SrO₂ (strontium peroxide) (Cmcm)
functional: LDA
formation energy: -2.2 eV/atom
lab value: SrO2 (I4/mmm): formation enthalpy = -641.42 kJ/mol, or -2.216 eV/atom (298 K)

NZr₂ (Pnnm)
functional: LDA
density of states within about 0.2 eV of the Fermi level: 0.534 states/eV per atom

Mg2Pb4TeSSe4 (C2/m)
functional: HSE06
electron effective mass: 0.21 m_e

CaLi₂OS (P4/mmm)
functional: LDA (VWN)
calculated band gap: 2.7 eV

Cd₃S₂Se (C2/c)
functional: TM
remark: doubtful: it includes the strain energy of another functional's geometry
formation energy: -0.6 eV/atom

NaPS (P2₁/m)
functional: optPBE-vdW
remark: without LO-TO splitting
highest zone-center phonon: 517 cm-1

rock-salt zinc(II) oxide
functional: AM05
volume: 10 Å³/atom
lab value: ZnO (P63mc): volume = 11.90 Å³/atom (293 K, diffraction)

Cs2RbKCl2F2 (P2/m)
functional: HSE06+BSE
binding energy of the lowest direct exciton: 1.454 eV
energy of the lowest bright exciton: 5.069 eV
refractive index at 589 nm with excitons: 1.620

Mn2FeIn (F-43m)
functional: PET-OMat-S (machine-learned potential)
remark: not the ground state
lowest optical phonon at the zone centre (negative if imaginary): 169.2 cm⁻¹

wurtzite HgSe (P63mc)
functional: r²SCAN
formation energy: -0.3 eV/atom
lab value: HgSe (F-43m): formation enthalpy = -59.5 kJ/mol (298 K)

AlBrCuGaS₃ (Cm)
functional: r2SCAN+D3(BJ)
mean electronic relative permittivity: 5.383
long-wavelength refractive index (mean over directions): 2.320

Be₂Cd₂MgTe₅ (I4̄m2), [001], [110] shear strain component = +1.12%
functional: mBEEF
energy relative to the unstrained cell: 0.318 meV/atom
shear stress: 0.308 GPa

GaLaYZn (F4̄3m)
functional: PET-OMAD-S (machine-learned potential)
longitudinal speed of sound in a polycrystal: 3.830 km/s
transverse speed of sound in a polycrystal: 1.997 km/s
elastic Debye temperature: 232.1 K

Ga₂NSc₆ (Fm3̄m)
functional: SCAN
remark: doubtful: it includes the strain energy of another functional's geometry
formation energy: -0.9 eV/atom

AlIn₃S₂Sn₂ (C2)
functional: MACE-MPA-0 (machine-learned potential)
formation energy: -0.2 eV/atom

Ga5N2P3 (R3m)
functional: GGA-PBEsol
volume: 16 Å³/atom

CHfInTi₂ (P4/mmm)
functional: LDA
formation energy: -0.6 eV/atom

NiPd₂Sc₆Zn₃ (Cmmm)
functional: BEEF-vdW
density of states within about 0.4 eV of the Fermi level: 0.783 states/eV per atom
energy of mixing from Sc2PdZn and Sc2NiZn in the P4/mmm structure: 6.728 meV/atom

SnTe₂ (tin ditelluride) (P3̄m1)
functional: BEEF-vdW
volume: 33 Å³/atom

HgSnYb (P6₃mc)
functional: r²SCAN
lowest optical phonon at the zone centre (negative if imaginary): 52.52 cm⁻¹

Fe₂SiTi (Fm3̄m)
functional: r²SCAN
formation energy: -0.5 eV/atom

AlB₈Ta₃ (P6/mmm)
functional: MACE-MPA-0 (machine-learned potential)
volume: 9 Å³/atom

Pb₅SSe₃Te (I4mm), uniaxially strained by -0.75% along [001]
functional: GFN1-xTB (tight binding)
volume: 27 Å³/atom

Al₂BInP₄ (R3m), P = 8 GPa
functional: mBEEF
calculated smallest direct gap: 0.653 eV

RhSnZn (F4̄3m), constrained to the AgZnSn lattice
functional: GGA-PBEsol
density of states within about 0.2 eV of the Fermi level: 0.571 states/eV per atom
mean Fermi velocity: 7.476 10⁵ m/s
Drude plasma energy (mean over directions): 6.674 eV
resistivity times mean free path, ρλ (mean over directions): 9.088 10⁻¹⁶ Ω m²

AsS₂ (C2/m), constrained to the SbS₂ lattice
functional: PBEsol+D3(BJ)
lowest optical phonon at the zone centre (negative if imaginary): -110.8 cm⁻¹

Ti4InO2S (P-6m2)
functional: r²SCAN
density: 5.723 g/cm³
mean distance to the nearest neighbour: 2.264 Å
lattice constant a: 3.196 Å
lattice constant c: 12.15 Å
mean distance from the O site to its 6 nearest neighbours: 2.118 Å

MnRh2Al3 (P4/mmm), -0.75% biaxial strain in the (001) plane
functional: SevenNet-0 (machine-learned potential)
lowest optical phonon at the zone centre (negative if imaginary): 101.9 cm⁻¹

MgCN₂ (magnesium cyanamide) (P6₃/mmc)
functional: r2SCAN50
calculated band gap: 7.9 eV

AlGa₃O₈Zn₂ (R3̄m)
functional: GW (G₀W₀@r2SCAN)
calculated band gap: 5.2 eV

Ag₂InMnO₄ (C2/m)
functional: HISS
largest spin moment on one atom: 3.548 μB

Ta4GaSiN2 (P-6m2)
functional: PET-OMat-S (machine-learned potential)
bulk modulus: 214 GPa